Simulation summary

We ran Stillinger-Weber (force field) on rhombohedral Zn7SeTe6 (space group R3m) and found that its elastic stiffness c44 is 21.47 GPa, its VRH Poisson's ratio is 0.325, its longitudinal sound velocity v_l (polycrystalline) is 3.952 km/s, its transverse acoustic velocity v_T in polycrystalline form is 2.011 km/s and its elastic Debye temperature θ_D is 222.2 K.
We ran MACE-MPA-0 (machine-learned potential) on tetragonal SrMgTiPt2 (space group I-4m2) and found that its elastic stiffness c44 is 26.26 GPa, its VRH Poisson's ratio is 0.345, its longitudinal sound velocity v_l (polycrystalline) is 3.539 km/s, its transverse acoustic velocity v_T in polycrystalline form is 1.722 km/s and its elastic Debye temperature θ_D is 206.7 K.
We ran PET-OMat-S (machine-learned potential) on CuAu2In (space group P4/mmm) and found that its elastic stiffness c44 is 29.48 GPa, its VRH Poisson's ratio is 0.412, its longitudinal sound velocity v_l (polycrystalline) is 3.089 km/s, its transverse acoustic velocity v_T in polycrystalline form is 1.194 km/s and its elastic Debye temperature θ_D is 155.4 K.
We ran PET-OMAD-S+D3(BJ) (machine-learned potential) on tetragonal Mg2GeSiN4 (space group I-4) and found that its elastic stiffness c44 is 146.4 GPa, its VRH Poisson's ratio is 0.287, its longitudinal sound velocity v_l (polycrystalline) is 8.495 km/s, its transverse acoustic velocity v_T in polycrystalline form is 4.641 km/s and its elastic Debye temperature θ_D is 693.5 K.
We ran PET-OMAD-S (machine-learned potential) on tetragonal BeCdSn2P4 (space group I-4) and found that its elastic stiffness c44 is 44.49 GPa, its VRH Poisson's ratio is 0.290, its longitudinal sound velocity v_l (polycrystalline) is 5.006 km/s, its transverse acoustic velocity v_T in polycrystalline form is 2.725 km/s and its elastic Debye temperature θ_D is 322.4 K.
When SrMg2PAs (space group P3m1) is calculated with PET-MAD-S 1.6 (machine-learned potential), the elastic stiffness c44 is 44.37 GPa, the VRH Poisson's ratio is 0.176, the longitudinal sound velocity v_l (polycrystalline) is 5.636 km/s, the transverse acoustic velocity v_T in polycrystalline form is 3.535 km/s and the elastic Debye temperature θ_D is 401.1 K.
We ran PET-OMAD-S+D3(BJ) (machine-learned potential) on trigonal SnInAsSe (space group P3m1) and found that its elastic stiffness c44 is 11.18 GPa and its VRH Poisson's ratio is 0.328.
When tetragonal NiIn4Cu2 (space group I4/mmm) is calculated with SevenNet-0 (machine-learned potential), the elastic stiffness c44 is 22.40 GPa, the VRH Poisson's ratio is 0.421, the longitudinal sound velocity v_l (polycrystalline) is 3.612 km/s, the transverse acoustic velocity v_T in polycrystalline form is 1.335 km/s and the elastic Debye temperature θ_D is 170.2 K.
When hexagonal Nb2Mo3N5 (space group P-6m2) is calculated with PET-MAD-S 1.6 (machine-learned potential), the elastic stiffness c44 is 113.4 GPa, the VRH Poisson's ratio is 0.272, the longitudinal sound velocity v_l (polycrystalline) is 7.103 km/s, the transverse acoustic velocity v_T in polycrystalline form is 3.973 km/s and the elastic Debye temperature θ_D is 602.9 K.
Measurements on CuInSe2 (I-42d) find a Poisson's ratio of 0.35 (polycrystal, 295 K, from pulse-echo speeds of sound), a longitudinal speed of sound of 4.143 km/s (polycrystal, 295 K, ultrasonic pulse-echo), a transverse speed of sound of 2.1 km/s (diamond-like, literature experiment) and a Debye temperature of 221.9 K (chalcopyrite). When chalcopyrite CuInSe2 (space group I-42d) is calculated with r2SCAN meta-GGA, the elastic stiffness c44 is 33.07 GPa, the VRH Poisson's ratio is 0.332, the longitudinal sound velocity v_l (polycrystalline) is 4.028 km/s, the transverse acoustic velocity v_T in polycrystalline form is 2.018 km/s and the elastic Debye temperature θ_D is 231.8 K.
We ran PET-OMAD-S (machine-learned potential) on TaTi2AlB8 (space group P6/mmm) and found that its elastic stiffness c44 is 92.42 GPa, its VRH Poisson's ratio is 0.224, its longitudinal sound velocity v_l (polycrystalline) is 8.476 km/s, its transverse acoustic velocity v_T in polycrystalline form is 5.054 km/s and its elastic Debye temperature θ_D is 814.7 K.
When tetragonal SrCuGe2Si (space group I4mm) is calculated with SevenNet-0 (machine-learned potential), the elastic stiffness c44 is 18.65 GPa, the VRH Poisson's ratio is 0.386, the longitudinal sound velocity v_l (polycrystalline) is 3.985 km/s, the transverse acoustic velocity v_T in polycrystalline form is 1.717 km/s and the elastic Debye temperature θ_D is 214.2 K.
When trigonal InGa4AlAs6 (space group P3m1) is calculated with PET-MAD-S 1.6 (machine-learned potential), the elastic stiffness c44 is 30.21 GPa, the VRH Poisson's ratio is 0.255, the empirical-model Hv is 5.553 GPa, the longitudinal sound velocity v_l (polycrystalline) is 4.698 km/s, the transverse acoustic velocity v_T in polycrystalline form is 2.695 km/s and the elastic Debye temperature θ_D is 309.9 K.
We ran PET-MAD-S 1.6 (machine-learned potential) on Mo2H (space group I41/amd) and found that its elastic stiffness c44 is 51.63 GPa, its VRH Poisson's ratio is 0.357, its longitudinal sound velocity v_l (polycrystalline) is 5.536 km/s, its transverse acoustic velocity v_T in polycrystalline form is 2.609 km/s and its elastic Debye temperature θ_D is 390.7 K.
When rhombohedral Ba2Co2Zn (space group R-3m) is calculated with DFT (PBEsol), the elastic stiffness c44 is -3.42 GPa and the maximum local spin moment is 0.950 Bohr magnetons.
When trigonal Sn5Ge4Pb3 (space group P3m1) is calculated with PET-OMAD-S (machine-learned potential), the elastic stiffness c44 is 14.38 GPa, the VRH Poisson's ratio is 0.319, the longitudinal sound velocity v_l (polycrystalline) is 3.135 km/s, the transverse acoustic velocity v_T in polycrystalline form is 1.618 km/s and the elastic Debye temperature θ_D is 169.6 K.
We ran rev-vdW-DF2 on Rh3Sn (space group Pm-3m) and found that its elastic stiffness c44 is 115.0 GPa, its VRH Poisson's ratio is 0.360, its longitudinal sound velocity v_l (polycrystalline) is 5.094 km/s, its transverse acoustic velocity v_T in polycrystalline form is 2.382 km/s and its elastic Debye temperature θ_D is 322.2 K.
When rhombohedral Au2Cu3 (space group R-3m) is calculated with MACE-MPA-0 (machine-learned potential), the elastic stiffness c44 is 27.93 GPa, the VRH Poisson's ratio is 0.356, the longitudinal sound velocity v_l (polycrystalline) is 3.636 km/s, the transverse acoustic velocity v_T in polycrystalline form is 1.720 km/s and the elastic Debye temperature θ_D is 231.4 K.
We ran PET-OMAD-S (machine-learned potential) on tetragonal K2MgTiTe4 (space group I-42m) and found that its elastic stiffness c44 is 9.71 GPa, its VRH Poisson's ratio is 0.268, its longitudinal sound velocity v_l (polycrystalline) is 2.829 km/s, its transverse acoustic velocity v_T in polycrystalline form is 1.593 km/s and its elastic Debye temperature θ_D is 165.7 K.
We ran PET-OMAD-S (machine-learned potential) on tetragonal Rb2HgGeSe4 (space group I-42m) and found that its elastic stiffness c44 is 6.69 GPa, its VRH Poisson's ratio is 0.291, its longitudinal sound velocity v_l (polycrystalline) is 2.519 km/s, its transverse acoustic velocity v_T in polycrystalline form is 1.368 km/s and its elastic Debye temperature θ_D is 148.2 K.
We ran rVV10 on LiScNiGe (space group F-43m) and found that its elastic stiffness c44 is 81.68 GPa, its VRH Poisson's ratio is 0.236, its longitudinal sound velocity v_l (polycrystalline) is 5.801 km/s, its transverse acoustic velocity v_T in polycrystalline form is 3.409 km/s and its elastic Debye temperature θ_D is 465.9 K.
We ran PET-OMAD-S (machine-learned potential) on Pt3Ag5 (space group R-3m) and found that its elastic stiffness c44 is 37.17 GPa, its VRH Poisson's ratio is 0.356, its longitudinal sound velocity v_l (polycrystalline) is 3.998 km/s, its transverse acoustic velocity v_T in polycrystalline form is 1.892 km/s and its elastic Debye temperature θ_D is 252.5 K.
When tetragonal In2Ga2AlP5 (space group I-4m2) is calculated with PET-OMat-S (machine-learned potential), the elastic stiffness c44 is 50.80 GPa, the VRH Poisson's ratio is 0.264, the empirical-model Hv is 5.883 GPa, the longitudinal sound velocity v_l (polycrystalline) is 5.520 km/s, the transverse acoustic velocity v_T in polycrystalline form is 3.127 km/s and the elastic Debye temperature θ_D is 364.2 K.
We ran PET-OMat-S (machine-learned potential) on tetragonal ZrTaTi2Ge2 (space group P4mm) and found that its elastic stiffness c44 is 80.35 GPa and its VRH Poisson's ratio is 0.302.